griceite (lithium fluoride), +3% uniaxial strain along [001] by DFT (PBE) => average volume per atom 8.6 Å³ per atom [experimental value: unstrained LiF (Fm-3m): volume 8.17 Å³/atom (diffraction)]
hexagonal As1 Cs1 Sn1 (P63mc) by DFT (PBEsol) => average volume per atom 34.9 Å³ per atom
2H-SiC (P63mc), +1.2% uniaxial strain along [0001] by revPBE => average volume per atom 10.8 Å³ per atom [experimental value: unstrained SiC (P63mc): volume 10.34 Å³/atom (diffraction)]
tetragonal Mg2 S1 Se2 Sn1 (I4mm) by r2SCAN meta-GGA => average volume per atom 22.3 Å³ per atom